When orthorhombic C6Ge5W (C222) is calculated with GFN1-xTB (tight binding) (remark: without LO-TO splitting), the highest-frequency Γ mode without LO–TO splitting is 689 cm^-1.
We ran LDA on AlB2-type chromium diboride and found that its net spin moment is 0.3 μB/atom.
We ran PBEsol on tetragonal AlHfZn (I4mm) and found that its V/N is 17 Å3/atom.
When tetragonal AgNiPtZn (I-4m2) (on the lattice of MgPtNiZn) is calculated with AM05, the net spin moment is 0.0 μB/atom.
When monoclinic SSeSnZn (P2/m) is calculated with HSE06, the V/N is 22 Å3/atom.
We ran r2SCAN on YMoN3 (Ama2) and found that its calculated direct band gap is 1.601 eV.
When orthorhombic Na2Se3Ti (Imm2) is calculated with HSE06, the calculated band gap is 2.6 eV.
We ran PET-MAD-S 1.6 (machine-learned potential) on Ca3NP (P63/mmc) and found that its lowest ω_opt(Γ) (< 0 if imaginary) is -42.01 cm^-1.
We ran PBEsol on C54 TiGe2 (Fddd) (-1% uniaxial strain along [001]) (remark: without LO-TO splitting) and found that its highest-frequency Γ mode without LO–TO splitting is 329 cm^-1.
We ran r2SCAN on trigonal Ge2MgS2Te (P3m1) and found that its V/N is 23 Å3/atom.
When InGaBP3 (P3m1) is calculated with MACE-MPA-0 (machine-learned potential), the V/N is 19 Å3/atom.
We ran DSH on tetragonal CdS3Zn2 (I-4m2) (+3% biaxial strain in the (001) plane) and found that its calculated band gap is 3.1 eV.
When cubic AlBa2O6W (Fm-3m) is calculated with r2SCAN, the E_f is -2.9 eV per atom.
When monoclinic Au2GeS2Se2Sr (C2) is calculated with PET-OMat-S (machine-learned potential) (remark: without LO-TO splitting), the highest-frequency Γ mode without LO–TO splitting is 354 cm^-1.
When rhombohedral In3O7P (R3m) is calculated with TASK (remark: doubtful), the m_h* (harmonic average over directions) is 2.953 m_e.
When Zr2ReRh (P4/mmm) is calculated with MACE-MPA-0 (machine-learned potential), the c44 is 53.89 GPa, the Voigt-Reuss-Hill Poisson ratio ν_VRH is 0.329, the v_L (polycrystal) is 5.171 km s⁻¹, the S-wave velocity of the polycrystalline material is 2.612 km s⁻¹ and the Debye characteristic temperature from elastic data is 333.7 K.
We ran r2SCAN on trigonal Bi2Mg2Zn (P3m1) and found that its E_f is -0.2 eV per atom.
In the lab, HfO2 (P21/c) shows a highest zone-centre phonon of 773 cm⁻¹ (Raman scattering). When HfO2 (Pca21) is calculated with r2SCAN (remark: without LO-TO splitting), the highest-frequency Γ mode without LO–TO splitting is 753 cm^-1.
When trigonal ordered Sr0.5Ca0.5PtGa (P-3m1) is calculated with PBEsol, the B_0 is 71 GPa.
When monoclinic AgAlPbTe3 (Cm) is calculated with r2SCAN, the E_f is -0.4 eV per atom.
We ran HSE06 on orthorhombic PtRb2Se2 (Immm) (+1.2% biaxial strain in the (100) plane) and found that its V/N is 30 Å3/atom.
We ran r2SCAN on orthorhombic In2Mg (Cmmm) and found that its E_f is -0.1 eV per atom.
When tetragonal CsMgNaSe2 (I-4m2) is calculated with HSE06+BSE, the spectral reflectance at 589 nm is 16.87 % and the refractive index at 589 nm is 2.394.
We ran PBEsol on monoclinic Ag3AuCsP2Rb (Cm) and found that its v_L (polycrystal) is 2.731 km s⁻¹, its S-wave velocity of the polycrystalline material is 0.976 km s⁻¹ and its Debye characteristic temperature from elastic data is 104.8 K.